DFT results

AgS (space group F4̄3m); PBE; calculated band gap: 0.00 eV
In₃PAs₂ (space group P3m1); PET-OMat-S (machine-learned potential); volume: 28.6 Å³/atom
MoTaSe2Te2 (space group P3m1); LDA (VWN); density of states within about 0.2 eV of the Fermi level: 0.533 states/eV per atom
TaBiSr₂O₆ (space group P4/mmm), P = 12 GPa; PBE; density of states within about 0.2 eV of the Fermi level: 0.120 states/eV per atom
Al₂Ga₃P₃As₂ (space group R3m); MACE-MPA-0 (machine-learned potential); volume: 21.9 Å³/atom
Sn₃Se₅S, sheet; LDA; hole mass (harmonic mean over directions): 0.385 m_e
h-BN, +1.6% uniaxial deformation along [112̄0]; rev-vdW-DF2 (remark: without LO-TO splitting); top optical phonon: 1325 cm-1; vs observed: unstrained BN (hexagonal, AA' stacking, P63/mmc): highest zone-centre phonon 1366 cm⁻¹ (Raman spectroscopy)
Sn₃HfS₈ (space group C2/m), biaxially strained by +1.5% in the (100) plane; r2SCAN+D3(BJ); lattice constant a: 13.33 Å; lattice constant b: 3.700 Å; lattice constant c: 12.88 Å; density: 4.690 g/cm³; mean distance to the nearest neighbour: 2.568 Å; shortest distance from S to its first shell of neighbours: 2.553 Å
Pb₅S₂Se₂Te (space group I4̄m2); PBEsol (remark: doubtful: the cell's symmetry or starting geometry may have kept it from a lower structure); mean electron mass: 0.56 m_e
MnRbCs₂F₆ (space group I4/mmm); PBE+U; lattice constant a: 6.540 Å; lattice constant c: 9.697 Å
AlCu₂Hf (space group P4mm); PET-OMat-S (machine-learned potential) (remark: without LO-TO splitting); top optical phonon: 278 cm-1
TlKI₂ (space group P3̄m1); LDA; mean electron mass: 0.32 m_e
TaScO₄ (space group P2₁); PBEsol (remark: doubtful); hole mass (harmonic mean over directions): 3.436 m_e
GeSb₂Se₄, sheet; HSEsol (remark: doubtful); electron affinity: 4.81 eV
orthorhombic Ca₂Si, -3% uniaxial deformation along [010]; PBEsol; longest distance from Ca to its first shell of neighbours: 3.173 Å; mean transverse strain: 1.115 %
Al4PAs3 (space group Cc); SCAN; hole mass (harmonic mean over directions): 0.274 m_e